{"formula": "RhNbO4", "sg": "P2/c", "xc": "BLYP", "remark": "doubtful: it includes the strain energy of another functional's geometry", "formation enthalpy [eV per atom]": -1.84}
{"formula": "Sc₃Si₂", "sg": "P4/mbm, #127", "case": "neutral Sc vacancy defect (4-fold site), 30-atom simulation cell", "xc": "BEEF-vdW", "DOS within ~0.4 eV of EF [states/eV per atom]": 0.899}
{"formula": "Pt₃Au₂Cu₄", "sg": "C2/m, #12", "case": "neutral Pt vacancy defect (next to 3 Au, 6 Cu and 3 Pt), 36-atom simulation cell", "xc": "r2SCAN", "average outward displacement of the defect's nearest neighbors [Å]": -0.044, "maximum host-atom displacement [Å]": 0.126}
{"formula": "Pd₂AgCu₃", "sg": "P4/mmm, #123", "case": "(1 0 1) face, film thickness 8.5 Å", "xc": "r2SCAN+rVV10+SOC", "DOS within ~0.2 eV of EF [states/eV per atom]": 0.316}
{"formula": "Mn₂CoSb", "sg": "F4̄3m, #216", "observed": "saturation moment per atom = 0.98 μB (polycrystal, 5 K, SQUID)", "xc": "r2SCAN", "remark": "doubtful: the run may have ended in a false, metastable or unconverged electronic or spin state", "total magnetic moment per atom [μB/atom]": 1.64}
{"formula": "RbEuS₂", "sg": "R3̄m, #166", "case": "(112̄0) face, film thickness 8.3 Å", "xc": "HISS", "theoretical energy gap [eV]": 1.75}
{"formula": "TiMo2", "sg": "I4/mmm", "case": "(110) surface, 4.4 Å film", "xc": "LDA", "remark": "doubtful: it includes the strain energy of another functional's geometry", "E_surf [J/m2]": 2.97}
{"formula": "Ca2Ag", "sg": "P-62m", "xc": "GAM", "remark": "doubtful: it includes the strain energy of another functional's geometry", "formation enthalpy [eV per atom]": -0.05}
{"formula": "Sr₂AuN", "sg": "P2₁/m, #11", "xc": "PET-OMat-S (machine-learned potential)", "formation enthalpy [eV per atom]": -0.67}
{"formula": "Ni₂Cu₃Al₃", "sg": "P6̄2m, #189", "case": "neutral Cu vacancy defect, 24-atom simulation cell", "xc": "MS-PBEl", "DOS within ~0.4 eV of EF [states/eV per atom]": 0.333}
{"formula": "Ti₂NbSn", "sg": "P4/mmm, #123", "case": "Mo at the Ti position, 1-in-16 replacement", "xc": "r2SCAN", "unit-cell parameter a [Å]": 4.432, "unit cell dimension c [Å]": 3.627, "average of the 12 shortest interatomic distances from the doping site [Å]": 2.942, "relative change in mean atomic volume [%]": -0.263}
{"formula": "Ba₄FeCuO₄F₄", "sg": "Cmmm, #65", "xc": "N12", "total magnetic moment per atom [μB/atom]": 0.21}
{"formula": "TiFeSi", "sg": "Pnma, #62", "case": "(0 1 0) face, film thickness 5.8 Å", "xc": "r2SCAN", "remark": "doubtful: it includes the strain energy of another functional's geometry", "E_surf [J/m2]": 2.88}
{"formula": "NbNi9Si2", "sg": "P4/mmm", "case": "Sb substituting for Si, 1 in 8", "xc": "BLYP", "remark": "doubtful: it includes the strain energy of another functional's geometry", "energy of substitution [eV]": 1.98}
{"formula": "GdAlO₃ perovskite", "case": "(1 0 0) face, film thickness 10.6 Å", "xc": "HSE06", "max. atomic spin moment ms [Bohr magnetons]": 6.939}
{"formula": "Y₃Ir", "sg": "Pnma, #62", "case": "(1 0 0) face, film thickness 10.7 Å", "xc": "r2SCAN", "DOS within ~0.2 eV of EF [states/eV per atom]": 1.308}
{"formula": "Zr8Zn4InGa3", "sg": "Immm", "xc": "PBEsol", "volumetric mass density [g/cm^3]": 7.441, "⟨dNN⟩ [Å]": 2.898, "unit-cell parameter a [Å]": 6.059, "lattice constant b [Å]": 7.920, "unit cell dimension c [Å]": 12.23, "mean bond length at the In site for 12-fold coordination [Å]": 2.995}
{"formula": "rock-salt InAs", "case": "(1 1 0) face, film thickness 8.0 Å", "observed": "bulk InAs (zincblende, F-43m): band gap = 0.35 eV (300 K)", "xc": "v2-sregTM", "theoretical energy gap [eV]": 0.00}
{"formula": "LaScNi2Ga2", "sg": "P-3m1", "xc": "PET-OMat-S (machine-learned potential)", "remark": "without LO-TO splitting", "ω_max(Γ) [cm-1]": 234}
{"formula": "MgCd2ZnS4", "sg": "R3m", "case": "(11-20) surface, 6.0 Å film", "xc": "SevenNet-l3i5+D3(BJ) (machine-learned potential)", "E_surf [J/m2]": 0.64}
{"formula": "SnO2", "sg": "P-3m1", "case": "sheet, 1 layer", "observed": "SnO2 (P42/mnm): electron affinity = 4.5 eV", "xc": "r2SCAN+D3(BJ)", "electron affinity χ [eV]": 5.34}
{"formula": "BaNiO₂", "sg": "Cmcm, #63", "case": "(1 0 0) face, film thickness 8.4 Å", "xc": "PBEsol", "work function Φ [eV]": 3.55}
{"formula": "Y3CoAl3Si2", "sg": "P31m", "case": "neutral Si vacancy, 27-atom cell, from the pure elements", "xc": "vdW-DF-cx", "remark": "doubtful: it includes the strain energy of another functional's geometry", "formation enthalpy [eV]": 2.55}
{"formula": "Ti₂Ge", "sg": "P31m, #157", "case": "Si at the Ge position (site 1 of 2), 1-in-9 replacement", "xc": "PET-OMat-S (machine-learned potential)", "energy of substitution [eV]": -0.28}
{"formula": "Pd3AuBi6Sb2", "sg": "R-3", "case": "(0001) surface, 11.9 Å film", "xc": "SevenNet-0 (machine-learned potential)", "E_surf [J/m2]": 0.40}
{"formula": "Ag5Al7", "sg": "P2/m", "xc": "HSE06", "DOS within ~0.4 eV of EF [states/eV per atom]": 0.299}
{"formula": "K₂MgSnTe₄", "sg": "I4̄2m, #121", "xc": "PBEsol", "electron band mass [m_e]": 0.32}
{"formula": "In2Al3P3Sb2", "sg": "R3m", "case": "(11-20) surface, 4.2 Å film", "xc": "PET-OMAD-S (machine-learned potential)", "E_surf [J/m2]": 0.52}
{"formula": "MnFeGe", "sg": "Pmmn, #59", "case": "Co at the Fe position, 1-in-8 replacement", "xc": "PBEsol", "DOS within ~0.4 eV of EF [states/eV per atom]": 0.665, "spin polarization P close to the Fermi level [%]": -36.93, "total spin moment per cell [Bohr magnetons]": 37.05, "max. atomic spin moment ms [Bohr magnetons]": 2.704}
{"formula": "CaPtAl₃", "sg": "Fmm2, #42", "xc": "PET-OMAD-S (machine-learned potential)", "compression modulus [GPa]": 78}
{"formula": "Ta₅Sb₄", "sg": "I4/m, #87", "case": "(0 0 1) face, film thickness 5.3 Å", "xc": "HISS", "work function Φ [eV]": 4.69}
{"formula": "In₂GaNSb₂", "sg": "P3m1, #156", "case": "(112̄0) face, film thickness 8.2 Å", "xc": "r2SCAN+D3(BJ)+SOC", "electron affinity χ [eV]": 4.42}